Calculated properties

Q: What does DFT (PBEsol) give for monoclinic Hf6C5 [C2/m] (remark: doubtful: it includes the strain energy of another functional's geometry)?
A: The formation energy is -1.02 eV/atom.

Task: estimate the DFT (PBE) result for the (10-10) surface of 2H-SiC [P63mc] (16.1 Å film, hydrogen-capped).
Answer: ionization energy 4.93 eV

Task: estimate the PBEsol0 result for tetragonal W3MoO12 [P4].
Answer: calculated widest gap near the Fermi level 2.124 eV and calculated gap between filled and empty levels 2.124 eV

Q: What does HSE06@PBE give for the (11-20) face of rhombohedral CdZnSSe [R3m] (12.0 Å thick)?
A: The calculated band gap is 2.35 eV.
Measurements on Cd0.5Zn0.5S0.5Se0.5 (wurtzite, P63mc) find a band gap of 2.45 eV (film, 300 K, optical transmission).